Computed values

With mBEEF, we obtain for Pt3Pd3S11Cl (space group C2/m) (middle pair) (remark: doubtful: it includes the strain energy of another functional's geometry) an interaction energy of the pair (negative for attraction) of 0.497 eV.
With PET-OMat-S (machine-learned potential), we obtain for Ru4Co9Cu (space group P3m1) an elastic constant C44 of 91.18 GPa and a Poisson's ratio (Hill average) of 0.272.
Calculations on substitutional Ru on the Rh site in RhBO3 (space group R-3c) (1 in 8) with mBJ yield a net spin moment of the cell of 1 μB and a largest spin moment on one atom of 0.848 μB.
Calculations on the (110) surface of Rb2AgRhCl6 (space group Fm-3m) (14.0 Å film) with r2SCAN yield a surface energy of 0.30 J/m2.
With vdW-DF3-opt1, we obtain for Ca2BiF (space group P2_1/c) a mean electron effective mass of 0.12 m_e.
With PBEsol, we obtain for MnP-type tungsten monophosphide(110) surface (8.4 Å film) a work function of 4.66 eV.
With rev-vdW-DF2, we obtain for substitutional Y on the Sc site (next to 4 As and 2 Se) in Sc5As2Se2 (space group Cmce) (1 in 20) a density of states within about 0.4 eV of the Fermi level of 0.791 states/eV per atom.
With HSE06, we obtain for Co5Pt2(100) surface (space group C2/m) (8.0 Å film) a density of states within about 0.2 eV of the Fermi level of 0.238 states/eV per atom and a largest spin moment on one atom of 2.322 μB.
With rVV10, we obtain for a sheet of InSb3S6 (space group Cmc21) (1 layer) a cleavage energy of 0.51 J/m2.
Calculations on a film, in (10-10) orientation, of BaCa3Pd (about 14 Å thick (on the ordered crystal's own axes), with Eu for the outermost Ba) with HISS yield a work function of 2.76 eV.
Calculations on ScAl5N6 (space group P31m) with HSE06 yield a computed widest gap near the Fermi level of 5.246 eV and a computed gap between filled and empty levels of 5.246 eV.
With LDA, we obtain for substitutional Ta on the In site in Bi2Te3-type indium sesquitelluride (25% Ta) a density of states within about 0.4 eV of the Fermi level of 0.506 states/eV per atom.
With BEEF-vdW, we obtain for V2WPd12 (space group I4/m) a density of states within about 0.4 eV of the Fermi level of 0.968 states/eV per atom and an energy of mixing from VPd4 and WPd4 in the I4/m structure of -0.702 meV/atom.
With PBEsol, we obtain for NaHg (space group Cmcm) a volume of 24.6 Å³/atom. When it is measured, the volume is 25.26 Å³/atom (diffraction).
Calculations on NaSmTe2(11-20) surface (space group R-3m) (4.5 Å film) with HSE06 yield an ionization energy of 5.50 eV.
Calculations on a neutral Sn antisite on the Te site (site 3 of 4) in Sn2GeSeTe2 (space group P3m1) (48-atom cell, from the pure elements) with r2SCAN (remark: doubtful) yield a formation energy of 1.50 eV.
Calculations on O substituting for N (7-fold site) in Li4Sr3Si2N6 (space group C2/m) (1 in 18) with TASK yield a computed widest gap near the Fermi level of 3.207 eV and a computed gap between filled and empty levels of 0.000 eV.
Calculations on Ti3Rh6SnGe2 (space group Immm) with PET-OMAD-S (machine-learned potential) yield a shear modulus (Hill average) of 77.46 GPa, a Young's modulus (Hill average) of 205.4 GPa, a highest zone-centre vibration of the computed cell of 263.0 cm⁻¹, an energy of mixing from TiRh2Sn and TiRh2Ge in the I4/mmm structure of 2.142 meV/atom, a Poisson's ratio (Hill average) of 0.326 and a longitudinal speed of sound in a polycrystal of 5.503 km/s.
With PBEsol, we obtain for Ca2AuCu3Ge4 (space group P-4m2) a density of states within about 0.4 eV of the Fermi level of 0.377 states/eV per atom.
Calculations on a sheet of VPtSe3Te (space group Pm) (2 layers) with r2SCAN+D3(BJ) yield a net magnetic moment of 0.17 μB/atom.
With PBEsol, we obtain for substitutional Fe on the Ru site in MnRu2As (space group Fm-3m) (1 in 16) a substitution energy of 0.04 eV.
With rMS-RPBEl, we obtain for a neutral Mo vacancy defect (site 3 of 3) in NbMo3S2Se6 (space group P3m1) (36-atom cell, from the pure elements) (remark: doubtful: it includes the strain energy of another functional's geometry) a formation energy of 5.56 eV.
With PBEsol, we obtain for IrAgAuZn6 (space group Cm) a volume of 14.3 Å³/atom.
With BLYP, we obtain for Hf2RuRh (space group P4/mmm) an elastic constant C13 of 155.0 GPa, an elastic constant C33 of 211.3 GPa, an elastic constant C44 of 54.27 GPa, a Poisson's ratio (Hill average) of 0.374, a longitudinal speed of sound in a polycrystal of 4.309 km/s and a transverse speed of sound in a polycrystal of 1.930 km/s.
With r2SCAN, we obtain for substitutional Pb on the Ba site in barium zirconium oxide (BaZrO3) (space group Imma) (1 in 8) (remark: doubtful: it includes the strain energy of another functional's geometry) a substitution energy of 4.58 eV.
Calculations on substitutional Sr on the Ca site in CaMg2Au2 (space group I4/mmm) (1 in 5) with PBEsol yield a density of states within about 0.4 eV of the Fermi level of 0.446 states/eV per atom.
Calculations on an isolated sheet of ordered In0.25Ga0.75Se (space group Cm) (1 layer) with SCAN+rVV10 (remark: doubtful) yield an ionization energy of 6.11 eV.
With HSEsol, we obtain for RhNi(100) surface (space group I4_1/amd) (5.4 Å film) (remark: doubtful) a work function of 4.67 eV.
Calculations on sodium aluminum iodide (NaAlI4) (space group I-4) with r2SCAN yield a hole mass (harmonic mean over directions) of 2.132 m_e.
Calculations on Rb2HOCl(100) surface (space group P2_1/m) (12.5 Å film) with r2SCAN+rVV10 yield an ionization energy of 4.36 eV.
Calculations on substitutional Br on the O site (4-fold site) in fergusonite yttrium orthoniobate (1 in 16) with PBEsol+SOC yield a net spin moment of the cell of 0.997 μB, a largest spin moment on one atom of 0.522 μB and a largest orbital moment on one atom, in size of 0.037 μB.
With r2SCAN, we obtain for Ni2CuAl3(110) surface (space group P4/mmm) (4.1 Å film) a surface energy of 1.60 J/m2.